Calculations on monoclinic magnesium metasilicate (MgSiO3) (#14) (biaxially strained by +3% in the (100) plane, cell otherwise fixed) with GGA-PBEsol (remark: without LO-TO splitting) yield a highest phonon wavenumber at q = 0 (without LO–TO splitting) of 1087 cm-1. When unstrained MgSiO3 (R-3) is measured, the highest zone-centre phonon is 802 cm⁻¹ (powder, 293 K, Raman spectroscopy).
With HSE06+D3, we obtain for β-tellurium dioxide a calculated band gap E_g of 3.5 eV. Experimentally, TeO2 (Pbca) has an optical gap of 3.7 eV (optical absorption).